| formula | space group | system | functional | result | experiment |
|---|---|---|---|---|---|
| HfSeTe | P3m1, No. 156 | +3% biaxial strain in the (0001) plane | optB88-vdW | lowest Γ-point phonon frequency excluding acoustic modes (imaginary reported as negative) 80.59 1/cm | - |
| LaCdSi | I4_1md, No. 109 | - | PBEsol | lowest Γ-point phonon frequency excluding acoustic modes (imaginary reported as negative) 63.47 1/cm | - |
| BaSrCa2P2O | I4mm, No. 107 | +1% uniaxial strain along [001], other dimensions held | PBEsol | lowest Γ-point phonon frequency excluding acoustic modes (imaginary reported as negative) 79.96 1/cm | - |
| 1T-PdSe2 | - | at 20 GPa | PET-MAD-S 1.6 (machine-learned potential) | lowest Γ-point phonon frequency excluding acoustic modes (imaginary reported as negative) 126.6 1/cm | - |
| Ga3BP4 | P-4m2, No. 115 | +2.25% biaxial strain in the (001) plane | r2SCAN | lowest Γ-point phonon frequency excluding acoustic modes (imaginary reported as negative) 96.79 1/cm | - |
| YVN2 | P6_3/mmc, No. 194 | on the lattice of YNbN2 | PBEsol | lowest Γ-point phonon frequency excluding acoustic modes (imaginary reported as negative) 82.90 1/cm | - |
| ordered LiTaSe0.5S1.5 | P3m1, No. 156 | +1.5% uniaxial strain along [1-100] | r2SCAN | lowest Γ-point phonon frequency excluding acoustic modes (imaginary reported as negative) 43.63 1/cm; average ε∞ 11.29; n_avg (long-wavelength limit, mean over directions) 3.360 | - |
| HZnOF | Pnma, No. 62 | +1.5% shear strain between [100] and [010] | PET-OMat-S (machine-learned potential) | lowest Γ-point phonon frequency excluding acoustic modes (imaginary reported as negative) 60.21 1/cm | - |
| GaAlN2 | Pmm2 | - | PBEsol | lowest Γ-point phonon frequency excluding acoustic modes (imaginary reported as negative) 119.6 1/cm; average ε∞ 5.224; n_avg (long-wavelength limit, mean over directions) 2.286 | Al0.5Ga0.5N (alloy, P63mc): electronic permittivity 4.4 (film, in the basal plane, infrared ellipsometry) |
| 2H-WS2 | P63/mmc | - | r²SCAN+rVV10 | lowest Γ-point phonon frequency excluding acoustic modes (imaginary reported as negative) 24.88 1/cm; mean κ_lat (T = 300 K) 133.8 W/m·K; phonon thermal conductivity perpendicular to the c-axis at 300 K 199.2 W/m·K; orientation-averaged phonon thermal conductivity at 300 K for isotopically pure material 185.9 W/m·K | thermal conductivity 53 W/(m K) (bilayer), thermal conductivity 124 W/(m K) (in the basal plane, 295 K) |
| Ga4PAs2Bi | Amm2, No. 38 | - | r2SCAN | lowest Γ-point phonon frequency excluding acoustic modes (imaginary reported as negative) 33.73 1/cm; mean κ_lat (T = 300 K) 12.69 W/m·K; orientation-averaged phonon thermal conductivity at 300 K for isotopically pure material 12.86 W/m·K | - |
| CaCdCu4 | F-43m | - | PET-MAD-S 1.6 (machine-learned potential) | lowest Γ-point phonon frequency excluding acoustic modes (imaginary reported as negative) 101.2 1/cm | - |
| NOIF4 | I4cm, No. 108 | at 3 GPa | PET-OMAD-S+D3(BJ) (machine-learned potential) | lowest Γ-point phonon frequency excluding acoustic modes (imaginary reported as negative) 71.58 1/cm | - |
| Sc4Co | I4/m | +1% biaxial strain in the (100) plane, other dimensions held | r2SCAN | lowest Γ-point phonon frequency excluding acoustic modes (imaginary reported as negative) 91.32 1/cm | - |
| ordered Cd0.375Zn0.625S0.625Se0.375 | P3m1, No. 156 | - | r2SCAN | lowest Γ-point phonon frequency excluding acoustic modes (imaginary reported as negative) 23.45 1/cm; average ε∞ 5.828; n_avg (long-wavelength limit, mean over directions) 2.414 | - |
| Cu2ZnIn2Se5 | Cm, No. 8 | - | r2SCAN | lowest Γ-point phonon frequency excluding acoustic modes (imaginary reported as negative) 42.45 1/cm | - |